First-principles data

Formula, Symmetry, Functional, Volume [Å³ per atom], measured
orthorhombic FeGe, "Pnma, no. 62", DFT (r2SCAN), 13.8, FeGe (P213): volume = 12.89 Å³/atom (diffraction)
tetragonal Mo2Si, "I4/mcm, no. 140", revTPSS, 14.3, -